DFT results

| Formula | Functional | Length of lattice vector a [Å] | lab value |
|---|---|---|---|
| B3 AlP | DFT-PBE | 5.506 | a = 5.467 Å |